Calculations on Ge1 Pd3 Si2 [P4/mmm, no. 123] with HSE06 yield a D(E) averaged from about 0.2 eV below to about 0.2 eV above EF of 0.308 states/eV per atom. With r²SCAN, we obtain for tetragonal SrRuO3 [I4/mcm, no. 140] (+0.5% biaxial strain in the (110) plane) a D(E) averaged from about 0.2 eV below to about 0.2 eV above EF of 0.257 states/eV per atom, an electron spin polarization in an energy window around EF of -88.99 %, a largest on-site spin moment of 1.247 Bohr magnetons, a strain energy of 0.739 meV/atom and an avg. in-plane stress (+ = tension) of 1.941 GPa. Experiment gives unstrained SrRuO3 (Pnma) an ordered moment of 1.4 μB (for Ru, neutron powder diffraction). Calculations on Co1 Lu1 O1 P1 [P4/nmm, no. 129] with LDA (VWN) yield a D(E) averaged from about 0.2 eV below to about 0.2 eV above EF of 0.440 states/eV per atom, an electron spin polarization in an energy window around EF of -0.53 % and a largest on-site spin moment of 0.294 Bohr magnetons. Calculations on C1 V3 [Cmcm, no. 63] with r²SCAN+D3(BJ)-ATM yield a D(E) averaged from about 0.2 eV below to about 0.2 eV above EF of 0.479 states/eV per atom.